Calculated properties

Within r2SCAN, Ru2Rh [C2/c] ([001] axis strained uniaxially by +2.4%) is found to have an average volume per atom of 13.7 Å3/atom. HfNiSi2 [Pmm2] (at 10 GPa) was studied in PBEsol, where its average volume per atom equals 13.6 Å3/atom. Measurements on unstrained CoSi2 (Fm-3m) find a volume of 12.87 Å³/atom (diffraction). fluorite-type CoSi2 [Fm-3m] (biaxial ε∥ = -0.75%, (001) plane) was studied in PBEsol, where its average volume per atom equals 12.4 Å3/atom. Within PBE, AlSn2VO8 [I-4] is found to have an average volume per atom of 10.7 Å3/atom. Experimentally, unstrained MgLa2TiO6 (P21/c) has a volume of 12.10 Å³/atom (diffraction). MgLa2TiO6 [P2_1/c] ([100] axis strained uniaxially by -0.8%) was studied in CHGNet 0.3.0 (machine-learned potential), where its average volume per atom equals 12.5 Å3/atom. Within PET-OMat-S (machine-learned potential), ordered HgS0.25Se0.75 [P3m1] is found to have an average volume per atom of 29.9 Å3/atom. Within PBE, BaCuRuAs2 [I-4m2] ([001] axis strained uniaxially by +3%) is found to have an average volume per atom of 21.8 Å3/atom. Within rev-vdW-DF2, PtP2SnSe6 [C2] (-1% uniaxial strain along [001]) is found to have an average volume per atom of 26.0 Å3/atom. NaLiLu2O4 [I-4m2] was studied in MACE-MPA-0 (machine-learned potential), where its average volume per atom equals 12.5 Å3/atom. HfTi3O8 [Pmmm] (-0.8% uniaxial strain along [010]) was studied in GFN1-xTB (tight binding), where its average volume per atom equals 9.7 Å3/atom. NbMoPt2 [Pm] (biaxial ε∥ = -1%, (001) plane) was studied in MACE-MPA-0 (machine-learned potential), where its average volume per atom equals 15.8 Å3/atom. Within PBE, FeCo5Pt6 [Cmmm] (+3% biaxial strain in the (001) plane) is found to have an average volume per atom of 14.2 Å3/atom. Within PBEsol, AgCoAsCl [R3m] is found to have an average volume per atom of 16.9 Å3/atom. Measurements on BaMg2Bi2 (P-3m1) find a volume of 33.63 Å³/atom (diffraction). BaMg2Bi2 [P-3m1] was studied in PET-OMat-S (machine-learned potential), where its average volume per atom equals 35.2 Å3/atom. Within PBEsol, Nb3VO8 [Cmmm] (remark: not the ground state; doubtful) is found to have an average volume per atom of 11.3 Å3/atom. Bi2O5 [Cmmm] was studied in MACE-MPA-0 (machine-learned potential), where its average volume per atom equals 17.9 Å3/atom. PdCuSn2 [P-3m1] was studied in SevenNet-0 (machine-learned potential), where its average volume per atom equals 19.9 Å3/atom. GaAl2As3 [Cmcm] (at 4 GPa) was studied in PBE, where its average volume per atom equals 21.6 Å3/atom. In experiments on unstrained SiC (51-layer polytype, R3m), the volume is 10.34 Å³/atom (diffraction). 51R-SiC [R3m] (+1% biaxial strain in the (0001) plane) was studied in PBEsol, where its average volume per atom equals 10.5 Å3/atom. Within PBE, VNbO4 [Imm2] is found to have an average volume per atom of 18.1 Å3/atom. In6P5As [P3m1] was studied in GFN1-xTB (tight binding), where its average volume per atom equals 26.9 Å3/atom. Within MACE-MPA-0 (machine-learned potential), Co3Bi2S2 [C2/m] is found to have an average volume per atom of 18.1 Å3/atom. Within PET-OMat-S (machine-learned potential), CaAgCoAs2 [I-4m2] (biaxial ε∥ = -2.25%, (110) plane) (remark: not the ground state) is found to have an average volume per atom of 18.7 Å3/atom. Experiment gives MoSi2 (I4/mmm) a volume of 13.42 Å³/atom (diffraction). Within LDA, beta-MoSi2 is found to have an average volume per atom of 13.1 Å3/atom.